First-principles data

crystal & space group & method & result & measured \\
\hline
PbClF & P42/mmc, tetragonal & HSE06 & theoretical E_g (direct) 4.64 eV; theoretical density 6.06 g/cc & PbClF (P4/nmm): band gap = 5.2 eV (single crystal, reflection spectroscopy); PbClF (tetragonal, P4/nmm): density = 7.05 g/cm³ (298 K) \\
rhombohedral Bi2Te3 & R-3m, rhombohedral & HSE06 & theoretical E_g (direct) 0.96 eV & smallest direct gap = 0.18 eV \\
Rb2BaI4 & I-42d, tetragonal & HSE06 & theoretical E_g (direct) 4.86 eV & - \\
Cs6AuO2Br & P-6m2 & HSE06 & theoretical E_g (direct) 2.64 eV & - \\
rhombohedral LaOF & R-3m, rhombohedral & HSE06 & theoretical E_g (direct) 5.86 eV; theoretical density 6.06 g/cc; E_compound − E_competing phases -58 meV per atom & LaOF (phase not stated): density = 6.02 g/cm³ \\
Al3PS3 & Pc, monoclinic & HSE06 & theoretical E_g (direct) 2.86 eV & - \\
Cs3NiO2(O2)2 & C2/c, monoclinic & r²SCAN+U & theoretical E_g (direct) 0.92 eV & - \\
K2Nb3Cl9 & C2/m & HSEsol & theoretical E_g (direct) 1.66 eV; theoretical density 3.12 g/cc; E_compound − E_competing phases -42 meV per atom & - \\
HfZr2O5Te & Pmmn, orthorhombic & HSE06 & theoretical E_g (direct) 1.74 eV & - \\
Sb2OS2 & P21/c, monoclinic & HSE06 & theoretical E_g (direct) 2.22 eV & - \\
PtCOI2 & C2/c & r²SCAN+D4 & theoretical E_g (direct) 1.90 eV & - \\
Cs2PdBr5 & P4/mmm & HSEsol & theoretical E_g (direct) 0.98 eV; theoretical density 4.30 g/cc; E_compound − E_competing phases 4 meV per atom & - \\